- orthorhombic zinc aluminate (ZnAl2O4) (space group Imma): r2SCAN meta-GGA (remark: without LO-TO splitting) highest zone-center phonon 762 cm-1 [experimental value: ZnAl2O4 (Fd-3m): highest zone-centre phonon 758 cm⁻¹ (single crystal, Raman)]
- Ti2Nb2SeS (space group Imma), +1.12% shear strain between [010] and [001]: r2SCAN+D3(BJ) (remark: without LO-TO splitting) highest zone-center phonon 335 cm-1
- tetragonal Cd2SnSiAs4 (space group I-42m), under uniaxial strain of +3.6% in the [100] direction: MACE-MPA-0 (machine-learned potential) (remark: without LO-TO splitting) highest zone-center phonon 321 cm-1
- rhombohedral calcium tin telluride CaSnTe2 (space group R-3m): DFT (PBEsol) (remark: without LO-TO splitting) highest zone-center phonon 183 cm-1